First-principles data

At the HISS level, HgS (Fm-3m, cubic) (using the PbS cell parameters) shows a calculated bandgap energy of 0.0 eV. Experimentally, unstrained HgS (P3221) has a band gap of 2.27 eV (roughly, an optical gap, at an unstated temperature).
At the r²SCAN+rVV10 level, chalcopyrite CdSnSb2 (-1.2% biaxial strain parallel to (100)) shows a calculated bandgap energy of 0.0 eV.
According to hybrid DFT (HSE06), KRb3Tl4S4 (P3m1, trigonal) has a calculated bandgap energy of 2.2 eV.
At the DD-RSH-CAM+SOC level, delafossite YCuO2 (R-3m) (+2% biaxial strain in the (11-20) plane, other dimensions held) shows a calculated bandgap energy of 4.9 eV. In experiments on unstrained YCuO2 (phase not stated), the optical gap is 3.5 eV.
According to hybrid DFT (HSE06), KSrSb (P63/mmc) has a calculated bandgap energy of 1.1 eV.
According to r²SCAN+SOC, Pd4SiGe (Imma, orthorhombic) has a calculated bandgap energy of 0.0 eV.
At the hybrid DFT (HSE06) level, La4Au2O (I4/mmm, tetragonal) shows a calculated bandgap energy of 0.0 eV.
At the DD-r²SCANH level, RbLiZnO2 (P3m1, trigonal) shows a calculated bandgap energy of 4.5 eV.
According to rev-vdW-DF2, Pt2Al3 (I4/mmm, tetragonal) has a calculated bandgap energy of 0.0 eV.
At the PBE0 level, PdSe6Br2 (P-1, triclinic) shows a calculated bandgap energy of 2.3 eV.
According to PBEsol0, CdCN2 (R-3m, rhombohedral) has a calculated bandgap energy of 4.3 eV.
At the DFT (r2SCAN) level, Sc3InN4 (I4/mmm, tetragonal) (at p = 6 GPa) shows a calculated bandgap energy of 0.9 eV.